DFT results

At the DFT (PBE) level, orthorhombic IrIn2 in Fddd shows a volume of 20.5 Å³/atom.
In experiments on BaMoO4 (I41/a), the volume is 16.67 Å³/atom (298 K, diffraction). According to DFT (PBE), scheelite-type BaMoO4 in I41/a has a volume of 17.5 Å³/atom.
At the DFT (PBEsol) level, monoclinic Ta5Nb3C2N2 in Pm shows a volume of 13.5 Å³/atom.
In experiments on Ta (Im-3m), the volume is 18.01 Å³/atom (diffraction). At the DFT (PBE) level, Ta in Im-3m shows a volume of 18.3 Å³/atom.
According to PET-OMat-S+D3(BJ) (machine-learned potential), rhombohedral In2SeS in R3m has a volume of 27.8 Å³/atom.
According to PBE+D3(BJ), monoclinic Re3MoTe8 in Pm has a volume of 24.3 Å³/atom.
At the vdW-DF-cx level, rhombohedral IGZO in R3m shows a volume of 12.0 Å³/atom.
Experiment gives PaO2 (Fm-3m) a volume of 14.00 Å³/atom (diffraction). At the r2SCAN meta-GGA level, PaO2 in Fm-3m shows a volume of 13.4 Å³/atom.
According to PBE+D3(BJ), trigonal Cu3Bi2 in P-3m1 has a volume of 19.7 Å³/atom.
At the PET-OMat-S+D3(BJ) (machine-learned potential) level, 3R-molybdenum diselenide in R3m shows a volume of 19.7 Å³/atom.
Experimentally, Li2CdGeO4 (Pmn21) has a volume of 11.65 Å³/atom (diffraction). At the DFT-LDA level, wurtz-stannite Li2CdGeO4 shows a volume of 11.3 Å³/atom.
According to PBE+D3, tetragonal Al2InGaP4 in P-42m has a volume of 22.1 Å³/atom.
Experimentally, TaNO (P21/c) has a volume of 10.76 Å³/atom (diffraction). At the DFT (PBE) level, beta-TaNO in P21/c shows a volume of 10.9 Å³/atom.
Experiment gives BN (F-43m) a volume of 5.91 Å³/atom (diffraction). According to DFT (PBE), cubic boron nitride in F-43m has a volume of 6.0 Å³/atom.
At the SevenNet-l3i5+D3(BJ) (machine-learned potential) level, tetragonal Na4Li2CdBr8 in I4/mmm shows a volume of 25.4 Å³/atom.
At the DFT (PBEsol) level, In8Sb3PAs4 in R3m shows a volume of 30.2 Å³/atom.